First-principles data

Formula & Space group & Case & Theory & Computed band gap [eV] & observed \\
\hline
orthorhombic LaFeO3 & - & - & PBE0 & 4.40 & - \\
AsI3 & R-3 & on the r2SCAN+rVV10 structure & G0W0 from PBE & 2.96 & band gap 2.08 eV (293 K, indirect, optical absorption) \\
AuTeI & P21/c & at the r2SCAN+rVV10 geometry & mBJ & 1.12 & optical gap 0.9 eV (approximate value, spectral reflectance) \\
beta-NaFeO2-type LiInS2 & - & at the r²SCAN equilibrium geometry & LC-ωPBE & 8.26 & band gap 3.56 eV (298 K) \\
hexagonal perovskite Ba5Nb4O15 & - & - & vdW-DF2 & 2.67 & band gap 3.59 eV (powder, UV-vis diffuse reflectance) \\
barium bismuth indium selenide (Ba2BiInSe5) & Cmc21 & - & HSE & 1.82 & band gap 1.4 eV \\
pyrochlore Y2Ti2O7 & - & at the r²SCAN equilibrium geometry & an optimally tuned hybrid with spin-orbit coupling & 4.84 & - \\
sodium titanium oxide (Na2Ti6O13) & C2/m & - & r²SCAN0 & 5.82 & band gap 3.5 eV (powder) \\
rock-salt MnO & Fm-3m & - & B3LYP & 3.26 & band gap 3.6 eV (manganosite) \\
Hg7InS6Cl5 & P-1 & - & AM05 & 1.67 & Hg7InS6Cl5 (triclinic): band gap 2.54 eV \\
α-quartz GeO2 & - & - & HSE & 5.50 & band gap 6.6 eV (hexagonal, quartz type) \\
perovskite LaRhO3 & - & - & optB88-vdW & 0.59 & band gap 1.35 eV \\